YMg3Rh8 in R3m; r²SCAN (remark: metallic, and in good metals electrons carry most of the heat); B/G: 2.53; compressional wave velocity: 5.50 km s⁻¹; sound velocity vT (shear mode): 2.80 km s⁻¹; average acoustic velocity: 3.14 km s⁻¹; θ_Debye: 368 K; minimum lattice thermal conductivity κ_min: 0.96 W/(m K)
LaMg2Rh2 in P4/mbm; r²SCAN; nearest-neighbour Mg–Rh distance: 2.74 Å; nearest-neighbour La–Rh distance: 2.87 Å
Y2Ni3Al9 in Cmcm; r²SCAN; number of 4d electrons per yttrium atom in filled states: 2.6; centre of gravity of the occupied Y 4d states with respect to the Fermi energy: -2.89 eV; number of 3d electrons per nickel atom in filled states: 8.9; centre of gravity of the occupied Ni 3d states with respect to the Fermi energy: -2.94 eV; number of 3p electrons per aluminum atom in filled states: 2.2; centre of gravity of the occupied Al 3p states with respect to the Fermi energy: -4.19 eV
TlC6OF5 in P-1; r2SCAN+rVV10; atomic volume: 12.7 Å^3/atom; vs lab value: volume = 13.41 Å³/atom (213 K, diffraction)